DFT results

[rev-vdW-DF2] trigonal ordered SnSe1.5Te0.5 [No. 156]: cell volume per atom = 27.4 Å³ per atom
[HSE] hexagonal Pd2B [No. 194]: cell volume per atom = 12.4 Å³ per atom [observed: Pd2B (Pnnm): volume = 12.47 Å³/atom (diffraction)]
[GGA-PBEsol] orthorhombic PtAg3Cu4 [No. 25]: cell volume per atom = 13.9 Å³ per atom
[BEEF-vdW] Sc4Ag2InAl [R-3m]: cell volume per atom = 21.1 Å³ per atom
[optB88-vdW] hexagonal NbMoN2 [No. 187]: cell volume per atom = 10.7 Å³ per atom
[MACE-MPA-0 (machine-learned potential)] rhombohedral MgIrZn2O6 [No. 146]: cell volume per atom = 10.9 Å³ per atom
[r²SCAN] rhombohedral In2Ga3P4Sb [No. 160], uniaxial strain ε = -1.5% along [11-20]: cell volume per atom = 23.9 Å³ per atom
[r²SCAN+D3(BJ)] trigonal InSiTe3 [No. 162], (0001) biaxial strain, ε = +0.5%: cell volume per atom = 31.5 Å³ per atom